Simulation summary

(001) MoW6Ta5 surface (#71), 13.5 Å film by hybrid DFT (HSE06) → calculated VBM–CBM gap 0.00 eV
Ag2HPO4 (P3112), Cd substituting for Ag (5-fold site), 1 in 6 by hybrid DFT (HSE06) (remark: doubtful: it includes the strain energy of another functional's geometry) → substitution energy E_sub -0.33 eV
(100) FeMnSi2 surface (#4), 4.4 Å film by hybrid DFT (HSE06) → magnetic moment 1.40 μ_B/atom
Al3Fe4 (#139) by rev-vdW-DF2 (remark: doubtful: it includes the strain energy of another functional's geometry) → formation energy from the elements -0.22 eV atom⁻¹
RhMnLaGe2 (#119), Co_Rh, 1 in 6 by DFT (r2SCAN) (remark: doubtful) → electronic density of states near the Fermi level (within about 0.4 eV) 0.490 states/eV per atom, electron spin polarization in an energy window around EF 5.63 %, total spin magnetic moment of the cell 0.912 μB, maximum local spin moment 3.740 μB
(11-20) ZrScP2 surface (#166), 7.4 Å film by DFT (r2SCAN) → mean nearest-neighbour (NN) spacing 2.569 angstrom, extent of the slab's atomic coordinates along the surface normal 5.860 angstrom, shortest nearest-neighbor distance 2.489 angstrom
CaPtF6 (calcium hexafluoroplatinate) (#148), Ga_Pt, 1 in 4 by r2SCAN+D3(BJ) → total spin magnetic moment of the cell 1 μB, maximum local spin moment 0.148 μB
orthorhombic antimony trisulfide, Se_S (3-fold site), 1 in 24 by r2SCANh → calculated width of the largest electronic gap close to EF 1.833 eV, calculated electronic gap between occupied and empty levels 1.833 eV; vs expt.: undoped Sb2S3 (orthorhombic stibnite, Pnma): band gap = 1.7 eV (single crystal, optical absorption)
Ir2HfSc (#123), Ag_Ir, 1 in 16 by HSEsol → electronic density of states near the Fermi level (within about 0.4 eV) 0.350 states/eV per atom
Pb4S3Se (P21/m), (001) surface, 11.9 Å film by MS0 → electron affinity (EA) 3.06 eV
Sr2GeO4 (I4/mmm), neutral O vacancy (next to 2 Ge), 35-atom cell, from the pure elements by DFT (r2SCAN) → E_form 5.06 eV
In4Ni2Sc3 (#174), V_Ni (q = 0) (9-fold site), 27-atom cell by DFT (LDA) → electronic density of states near the Fermi level (within about 0.4 eV) 0.533 states/eV per atom
H3GaNF3 (#5), Al_Ga, 1 in 6 by hybrid DFT (HSE06) (remark: doubtful: the cell isn't fully relaxed) → calculated width of the largest electronic gap close to EF 7.699 eV, calculated electronic gap between occupied and empty levels 7.699 eV
cubic CaSiO3 perovskite (Pm-3m) by DD-RSH-CAM → calculated width of the largest electronic gap close to EF 7.760 eV, calculated electronic gap between occupied and empty levels 7.760 eV
ScLa2Ge2 (#127) by DFT (r2SCAN) → a 7.562 angstrom, unit-cell edge length c 4.584 angstrom
Cu5Ag2 (#139) by DFT (LDA) → electronic density of states near the Fermi level (within about 0.2 eV) 0.289 states/eV per atom
Ni5Cu7 (P3m1) by MS-PBEl (remark: doubtful: it includes the strain energy of another functional's geometry) → formation energy from the elements 0.03 eV atom⁻¹
SrCuO2 (Cmcm), In substituting for Cu, 1 in 8 by r2SCAN-L → electronic density of states near the Fermi level (within about 0.4 eV) 0.230 states/eV per atom
RaI4 (#2) by OFR2 → calculated VBM–CBM gap 1.53 eV
(110) SnNiMn surface (#216), 8.2 Å film by DFT (PBEsol) → surface formation energy 1.55 J m-2
Nb7BaO9 (#123), Bi_Nb (site 3 of 3), 1 in 14 by DFT (PBEsol) → substitution energy E_sub 4.65 eV
Zn2OS (I-42d) by HSE12 → me* 0.21 m₀
AlZn2Ca5 (#69), V_Al (q = 0), 32-atom cell by hybrid DFT (HSE06) → electronic density of states near the Fermi level (within about 0.4 eV) 0.661 states/eV per atom
AlGa3NP3 (#156), Ga_i (q = 0), 32-atom cell, from the pure elements by DFT (LDA) (remark: doubtful: it includes the strain energy of another functional's geometry) → E_form 1.56 eV